Computed values

Compound & Space group & Case & Method & Result & measured \\
\hline
Li3CeAl6 & P6/mmm & - & DFT-PBE & ΔH_f -0.12 eV/atom & - \\
K4PbO3 & P-1 & - & DFT-PBEsol & ΔH_f -1.24 eV/atom & - \\
La2Pd3P4 & P-4m2 & - & DFT (r2SCAN) & net magnetization 0.00 Bohr magnetons per atom & - \\
FeOsCl8 & C2/c & - & DFT (r2SCAN) & r2SCAN saturation magnetization μ_0M_s 0.00 T & - \\
CaSc2F8 & C2/m & - & hybrid DFT (HSE06) & computed E_g 8.13 eV & - \\
LaMnSiN & P4/nmm & - & DFT (r2SCAN) & maximum magnetic moment on an individual atom 2.80 Bohr magnetons; magnetic polarization J 0.00 T; magnitude of the spin polarization at the Fermi level 0.0 %; energy change from FM to the most stable non-FM ordering -92 meV per magnetic atom & - \\
Li2S (lithium sulfide) & P-62m & - & r²SCAN+rVV10 & net magnetization 0.00 Bohr magnetons per atom & - \\
Fr3InCl6 & R-3c & - & DFT (r2SCAN) & clamped-ion permittivity ε_∞ computed with the r2SCAN functional 2.54 & - \\
LiFeI4 & P-42c & - & PBEsol, on the structure from r²SCAN+U, of the electrons alone, at long wavelengths & index of refraction (GGA-PBEsol) 2.242; birefringence at the GGA-PBEsol level 0.161 & - \\
NaMnF4 & P21/c & double counting: following, kelvin: 600 & PBEsol+DMFT at 600 K, paramagnetic & DMFT bandgap E_g in the PM phase 3.4 eV; largest long-time local moment (z component, paramagnetic DMFT) 3.9 Bohr magnetons; largest equal-time local moment along one axis in DMFT 3.98 Bohr magnetons & - \\
Li2Fe3OsO8 & Cc & - & r²SCAN+U & maximum magnetic moment on an individual atom 3.94 Bohr magnetons; magnetic polarization J 0.00 T & - \\
CaEuSi2N4 & I-4 & - & DFT (r2SCAN) & theoretical density 5.06 g/cm3; cohesive energy (E_coh) 5.47 eV/atom & - \\
Na2CrO4 (sodium chromate) & Fd-3m & - & DFT (r2SCAN) & theoretical density 3.13 g/cm3; formation energy with respect to competing phases 29 meV/atom; cohesive energy (E_coh) 4.46 eV/atom & Na2CrO4 (Cmcm): cohesive energy 2950.1 kJ/mol (enthalpy of atomisation at 298.15 K); Na2CrO4 (orthorhombic, Cmcm): density 2.72 g/cm³ (298 K) \\
Na2Nb4O11 & R-3c & - & hybrid DFT (HSE06) & computed E_g 4.20 eV & Na2Nb4O11 (C2/c): band gap 3.6 eV (powder) \\
YMnSi & P4/nmm & - & DFT (r2SCAN) & stabilisation energy of non-collinear magnetic order with respect to the lowest-energy collinear order 0.0 meV per magnetic atom; non-collinear energy gain ΔE at fixed cell and atomic positions 0.0 meV per magnetic atom; energy lowering from the most stable planar or collinear to a non-coplanar spin structure 0.0 meV per magnetic atom; energy gain of the lowest magnetic state found (collinear or noncollinear) over the trial's own order 0.0 meV per magnetic atom; net magnetization per magnetic atom after relaxation of the spin directions 0.00 Bohr magnetons; μ₀M (noncollinearity allowed) 0.00 T & - \\
Sc2CuHg & Fm-3m & - & DFT-PBEsol & V/N 18.8 Å^3/atom & - \\